According to RPBE, α-Sb5O7I (remark: it relaxed far from the starting structure) has a lattice constant a of 7.373 Å, a lattice constant b of 15.167 Å, a lattice constant c of 14.425 Å and a cell angle β of 122.50 degrees.

At the DFT-LDA level, L10 PtHg shows a longitudinal speed of sound of 3.61 km/s, a transverse speed of sound of 1.50 km/s and a Debye temperature of 196 K. Experiment gives PtHg (tetragonal, P4/mmm) a Debye temperature of 206 K (from recoil-free fraction, in two-phase PtHg/Hg2Pt sample, 199Hg Mössbauer spectroscopy).

According to AM05, rutile-type NiF2 has a bulk modulus of 118 GPa. In the lab, NiF2 (P42/mnm) shows a bulk modulus of 119.7 GPa (single crystal, Voigt-Reuss-Hill average of measured single-crystal constants).

At the MS2 level, Sc5Ge3 (space group P63/mcm, hexagonal) shows a lattice constant a of 7.914 Å and a lattice constant c of 5.859 Å. As measured, Sc5Ge3 (P63/mcm) has a = 7.94, c = 5.88 Å (hexagonal).

According to AM05, zinc-blende GaAs (space group F-43m) has an isotropic shear modulus of 43.9 GPa, an isotropic Young's modulus of 108 GPa, an isotropic Poisson's ratio of 0.232, an elastic constant C11 of 108 GPa, an elastic constant C12 of 46.9 GPa and an elastic constant C13 of 46.9 GPa. In the lab, it shows a shear modulus of 47 GPa (polycrystal, 298 K), a Young's modulus of 120.4 GPa (zincblende, isotropic polycrystal average), a Poisson's ratio of 0.24, a C11 of 118.8 GPa (single crystal, 300 K) and a C12 of 53.8 GPa (zinc blende, 300 K).

According to vdW-DF3-opt2, Cu3PS4 (space group Pmn21) has a lattice constant a of 7.235 Å, a lattice constant b of 6.303 Å and a lattice constant c of 6.058 Å. Measurements on Cu3PS4 (Pmn21) find a = 7.282, b = 6.339, c = 6.075 Å (diffraction, on the paper's own axes).

At the AM05, Reuss's bound, as under hydrostatic pressure level, Cs2W3O9(TeO3) (space group P63, hexagonal) shows a bulk modulus of 35 GPa.

According to PBE+U, spinel FeCr2S4 (space group Fd-3m) has a volume of 19 Å³/atom. As measured, it has a volume of 17.85 Å³/atom (diffraction).